Calculated properties

Formula	Space group	Case	Method	Result	experiment
hexagonal Ti2AlN	P6_3/mmc	-	optB88-vdW	density of states N(E) averaged over approximately EF ± 0.4 eV 0.458 states/eV per atom	-
MoTe2	P-6m2	sheet, 2 layers	LAK	computed minimum direct band gap 1.186 eV	bulk MoTe2 (P63/mmc): smallest direct gap = 1.06 eV (spectroscopic ellipsometry)